First-principles data

We ran LAK on perovskite potassium cobalt trifluoride (space group Pm-3m) and found that its local spin moment on Co is 2.62 Bohr magnetons. In the lab, KCoF3 (Pm-3m) shows an ordered moment of 3.33 μB (powder, for Co, neutron diffraction).
We ran HSE06+D3 on BaMn2P2 (space group I4/mmm) and found that its theoretical bandgap is 0.95 eV.
When SnGeS3 (space group P2_1/c) is calculated with r²SCAN+rVV10, the a-axis length is 7.312 Å, the b-axis length is 10.140 Å, the unit-cell parameter c is 6.849 Å and the unit-cell angle β is 105.20 degrees. As measured, SnGeS3 (P21/c) has b = 10.22, c = 6.873 Å (on the paper's own axes).
When c-indium sesquioxide is calculated with rev-vdW-DF2, the bulk modulus B0 is 151 GPa. As measured, it has a bulk modulus of 184 GPa (powder, synchrotron XRD in diamond anvil cell at room temperature).
When Tl3AsSe3 (space group R3m) is calculated with r2SCAN meta-GGA, the ΔEf is -0.38 eV/atom.
When CaMg2Bi2 (space group P-3m1) is calculated with MS2, the a-axis length is 4.750 Å and the unit-cell parameter c is 7.630 Å. Experimentally, it has a = 4.724 Å (trigonal CaAl2Si2-type, 300 K, powder XRD).
We ran RPA on rocksalt europium(II) oxide (on the r2SCAN structure) (remark: from ferromagnetic distorted bcc Eu) and found that its ΔEf is -3.10 eV/atom. Measurements on it find a formation enthalpy of -607.1 kJ/mol (powder, 298 K, solution microcalorimetry in HCl).
We ran r²SCAN-L on V2GeC MAX phase and found that its net magnetic moment μ is 0.00 μ_B/atom.
We ran G₀W₀@r²SCAN on NaCl-type tin monotelluride (on the r2SCAN structure) and found that its theoretical Eg^dir is 0.28 eV. Experiment gives SnTe (Fm-3m) a band gap of 0.3 eV (rock-salt, 0 K, direct).
We ran vdW-DF2 on D022 VNi3 and found that its a-axis length is 3.611 Å and its unit-cell parameter c is 7.381 Å. Measurements on it find a = 3.55 Å (TiAl3 type (DO22)).
We ran RPBE on copper indium telluride (space group I-42d) and found that its volume is 32.6 Å³/atom. When it is measured, the volume is 29.33 Å³/atom (diffraction).
When L12-ordered Mn3Ir is calculated with DFT-LDA, the local spin moment on Mn is 1.73 Bohr magnetons. Experimentally, it has an ordered moment of 2.6 μB (L12 (AuCu3 type), for Mn).
When BaGa2Si2O8 (space group C2/c) is calculated with r²SCAN+rVV10, the ΔEf is -2.81 eV/atom.
When FeSi-type osmium monosilicide is calculated with DFT-LDA, the ΔEf is -0.40 eV/atom. Measurements on it find a formation enthalpy of -65.2 kJ/mol, or -0.338 eV/atom (298 K).
When FeB-type hafnium monosilicide (space group Pnma) is calculated with PET-MAD (a learned potential that was trained on r²SCAN), at its own relaxed structure and not DFT's, the ΔEf is -0.86 eV/atom. In experiments on it, the formation enthalpy is -142.26 kJ/mol.
When olivine Tm2ZnS4 (on the r2SCAN structure) is calculated with DD-RSH-CAM (remark: 4f levels left out), the theoretical bandgap is 3.90 eV. Measurements on Tm2ZnS4 (Pnma) find a band gap of 3.6 eV (olivine type).
When scheelite-type barium molybdate is calculated with r2SCAN meta-GGA, the a-axis length is 5.618 Å and the unit-cell parameter c is 12.759 Å. Experimentally, it has a = 5.56 Å (powder XRD).
We ran r²SCAN+D3 on xenotime yttrium orthophosphate (remark: without LO-TO splitting) and found that its highest optical phonon frequency at Γ is 1064 cm-1. Experiment gives YPO4 (I41/amd) a highest zone-centre phonon of 1058 cm⁻¹ (Raman).
When pyrochlore neodymium zirconate is calculated with revPBE+D3 (remark: without LO-TO splitting), the highest optical phonon frequency at Γ is 741 cm-1.
We ran DD-r²SCANH with spin-orbit coupling on γ-silver tungsten oxide (space group Fd-3m) (on the r2SCAN structure) and found that its theoretical Eg^dir is 4.10 eV. Experimentally, it has a band gap of 3.21 eV (powder, diffuse reflectance).
When Sr2PbO4-type cadmium orthostannate is calculated with PBE0, the theoretical Eg^dir is 2.80 eV.
We ran r2SCAN meta-GGA on TmPt2 (space group Fd-3m) and found that its a-axis length is 7.585 Å. In the lab, it shows a = 7.556 Å (MgCu2 type (C15)).
When TiAu2 (space group I4/mmm) is calculated with BEEF-vdW, the ΔEf is -0.37 eV/atom.
We ran PBE+D3 on scacchite (manganese dichloride) (space group R-3m) (remark: D3 may have made this false) and found that its theoretical Eg^dir is 2.06 eV.
When α-lithium iridate (space group C2/m) is calculated with optB86b-vdW (remark: without LO-TO splitting), the highest optical phonon frequency at Γ is 596 cm-1. In the lab, it shows a highest zone-centre phonon of 640 cm⁻¹ (powder, micro-Raman).
We ran r²SCAN+rVV10 on YbIn3 (space group Pm-3m) and found that its volume is 23.9 Å³/atom. Measurements on it find a volume of 24.51 Å³/atom (diffraction).
When DGG (space group Ia-3d) is calculated with r²SCAN+D3, the optical dielectric constant is 3.85.
We ran PBE0 on YIG (space group Ia-3d) and found that its ΔEf is -2.55 eV/atom. Experimentally, it has a formation enthalpy of -4980 kJ/mol (cubic garnet, powder, 298 K, oxide melt drop solution calorimetry).
We ran rVV10 on potassium ferrite (space group Pbca) and found that its ΔEf is -1.69 eV/atom. Measurements on it find a formation enthalpy of -691 kJ/mol (298 K, thermochemical tables).
We ran AM05 on Hg3Se2Br2 (space group C2/m) and found that its ΔEf is -0.37 eV/atom.
When trirutile nickel tantalate is calculated with revTPSS, the a-axis length is 4.750 Å and the unit-cell parameter c is 9.061 Å. In experiments on it, a = 4.722, c = 9.15 Å (tri-rutile, powder, diffraction).
We ran HSEsol on cesium hexafluorohafnate (space group P-3m1) and found that its theoretical bandgap is 9.53 eV.